Within r2SCAN+rVV10, C₆TaZr₅ in C2/m is found to have a net moment of 0.00 μB/atom.
Within r2SCAN, Ag₂Pt in P3̄m1 is found to have a net moment of 0.00 μB/atom.
CCs₂O₃ in P2₁/c was studied in r2SCAN+rVV10, where its volume equals 20.3 Å³/atom. In the lab, it shows a volume of 21.21 Å³/atom (diffraction).
a MnP₂W(101) slab in P2₁/m (slab: large) was studied in RPBE, where its adsorption energy of H by RPBE equals -0.14 eV, its adsorption energy of Cl by RPBE equals -0.55 eV and its adsorption energy of H less that of Cl by RPBE equals 0.41 eV.
a Cu₅Pd₂(010) slab in C2/c was studied in r2SCAN, where its surface energy equals 1.55 J/m2.
Within r2SCAN, WMnB2 in Amm2 is found to have a bulk modulus of 277 GPa.
Within HSE06, NiGa7Si8O28 in P1 is found to have a calculated band gap of 2.77 eV.
Within RPBE, a C₄Ta₃Y(201) slab in Cmmm is found to have an adsorption energy of O by RPBE of 0.04 eV, an adsorption energy of H2O by RPBE of -0.50 eV and an adsorption energy of O less that of H2O by RPBE of 0.53 eV.
Within r2SCAN, a Ni₈Si₂Zn(103) slab in Immm (spin-paired calculation) is found to have a work function of 4.83 eV.
a Bi₄Nd₃Ni₃(411) slab in I4̄3d (spin-paired calculation) was studied in r2SCAN, where its surface energy equals 0.98 J/m2.
Within an optimally tuned hybrid (PBE-based, with a spin-orbit correction), Ag₂BeSiTe₄ in I4̄ is found to have a calculated excess of the least direct gap over the band gap, by the optimally tuned hybrid of 0.18 eV.
AgCd₂GaO₄ in I4̄2m (start: HSE06) was studied in GW (G0W0 from HSE06), where its calculated band gap equals 1.70 eV.
Within an optimally tuned hybrid (PBE-based), MoO₄Sc in P1̄ is found to have a tuned share of exact exchange at short range of 18.9 % and a spread of the Wannier function that it's tuned on of 5.55 Å².
a Ge₃O₈Zn₂(210) slab in P4₃32 was studied in r2SCAN, where its surface energy equals 1.17 J/m2.
N₂ScZr in P4/mmm was studied in phonons alone in r2SCAN, at 300 K, where its mean free path of electrons at 300 K in r2SCAN equals 10.7 nm.
Ag₃AuGa in Pnma (compare: mixture) was studied in RPBE, where its volume in RPBE equals 18.40 Å³ per atom and its formation energy in RPBE equals -0.051 eV per atom.
Within r2SCAN, a Cu₁₁Y₃(100) slab in Immm (remark: on (100), C next to Y, H to Cu and Y) is found to have a barrier to splitting gaseous CH4 in r2SCAN of 0.857 eV, a barrier to splitting adsorbed CH4 in r2SCAN of 1.10 eV and a transition-state energy for splitting CH4 in r2SCAN of 0.86 eV.
Within r2SCAN, anti-La2O3-type Mg₃N₂ is found to have a shear modulus of 49 GPa and a Young's modulus of 130 GPa.
Within r2SCAN, the (102) surface of Nb4ZnSi in P4/mcc is found to have a surface energy of 2.52 J/m2.
Within HSE06, BeK₂SnTe₄ in I4̄2m is found to have a calculated band gap of 1.40 eV.
Within PBEsol, Al₈Ga₇NiSb₁₆ in P1 is found to have an energy of formation of -0.08 eV/atom.
Within r2SCAN, AsFeHf in Pnma is found to have a density of 11.04 g/cm³, an energy above competing phases of 103 meV/atom, a cohesive energy of 5.30 eV/atom and a states at Fermi level of 0.39 per eV per atom.
Sn₄Zr₅ in P6₃/mcm was studied in r2SCAN, where its volume equals 22.4 Å³/atom.
Sr3Be2O5 in P21/c was studied in r2SCAN+rVV10, averaged at 300 K, where its mean hole mass equals 2.56 mₑ.